revPBE+D3 gives VMgLiO4 (No. 63) an a of 5.626 Å, a b of 8.578 Å and a c-axis lattice parameter of 6.215 Å. In the lab, it shows a = 5.628, b = 8.612, c = 6.238 Å (293 K, diffraction, on the paper's own axes).

r²SCAN predicts that Mn3Si (Fm-3m) has a formation energy from the elements of -0.2 eV per atom. Measurements on it find a formation enthalpy of -137 kJ/mol (298 K).

r2SCAN+D4 predicts that Sr2Nb2O7 (Cmc21) has a static dielectric constant κ of 46. In the lab, it shows a static permittivity of 48 (at 10 kHz).

rev-vdW-DF2 predicts that OsAl2 (I4/mmm) has a volume per atom of 14 A^3/atom.

r2SCAN+rVV10 predicts that rubidium hexaiodotellurate(IV) (No. 225) has a volume per atom of 43 A^3/atom.

revTPSS gives fluorite-type strontium dichloride a compression modulus of 35 GPa. Experimentally, it has a bulk modulus of 36 GPa (fluorite, 298 K, isothermal, from single-crystal constants, Brillouin scattering elastic constants).

B3LYP gives Li2In2GeSe6 (Cc) an a of 13.146 Å, a b of 7.713 Å, a c-axis lattice parameter of 13.066 Å and a unit-cell angle β of 109.57 deg. As measured, it has a = 12.723, b = 7.453, c = 12.67 Å (single crystal, 296 K, single-crystal diffraction, on the paper's own axes).

MS2 gives hexaboron monoxide (No. 166) a compression modulus of 241 GPa. When it is measured, the bulk modulus is 223 GPa (ceramic, 298 K, with <1% boron, extrapolated to zero porosity).

LAK gives yttrium iron garnet (Y3Fe5O12) a total magnetic moment per atom of 0.2 μB/atom. Measurements on it find a saturation moment per atom of 0.251 μB (garnet, 0 K).

rev-vdW-DF2 gives iridarsenite (iridium diarsenide) an a of 6.112 Å, a b of 6.123 Å, a c-axis lattice parameter of 6.218 Å and a unit-cell angle β of 113.10 deg. In the lab, it shows a = 6.055, b = 6.072, c = 6.159 Å (powder, on the paper's own axes).

PBE predicts that CaGeO3 perovskite (Pnma) has a volume per atom of 11 A^3/atom. Measurements on it find a volume of 10.32 Å³/atom (diffraction).

PBE gives manganese bismuth telluride (No. 166) a shear modulus (isotropic average) of 9.86 GPa, an E_iso of 24.1 GPa, an isotropic Poisson's ratio of 0.223, a C11 of 53.4 GPa, a C12 of 16.5 GPa and a C13 of 6.3 GPa.